crystal, symmetry, system, method, volume per atom [Å³/atom], experimental value
B2 NiSi, Pm-3m, -, GFN1-xTB (tight binding), 13.0, NiSi (Pnma): volume = 12.15 Å³/atom (diffraction)
4H-silicon carbide, -, "(0001) biaxial strain, ε = -1.2%", LDA, 9.9, unstrained SiC (R3m): volume = 10.33 Å³/atom (diffraction)
zinc-blende SnC, F-43m, -, PBE, 16.9, -
Co2PtPd2Ni3, "Pmm2, #25", -, PET-OMat-S (machine-learned potential), 12.7, -
FePd3B4, "Pm, #6", -, PBEsol, 9.6, -
PdAu4, "C2/m, #12", "(010) biaxial strain, ε = -1.5%", EAM (force field), 16.4, -
Cr3Si-type trimolybdenum silicide, -, -, LAK, 15.1, volume = 14.58 Å³/atom (diffraction)
GePbCSn, P-4m2, -2.4% biaxial strain in the (001) plane, PBE, 23.7, -
In2GaAlP4, "Fmm2, #42", -, PBE, 23.5, -
PtAgCuAl, "Pmmm, #47", under an applied pressure of 6 GPa, PBEsol, 13.7, -
ordered Zr0.5Hf0.5Ge, "Pmmn, #59", -, PET-MAD-S 1.6 (machine-learned potential), 18.7, -
RbCuTaN2, "P-4m2, #115", -, SevenNet-l3i5 (machine-learned potential), 18.3, -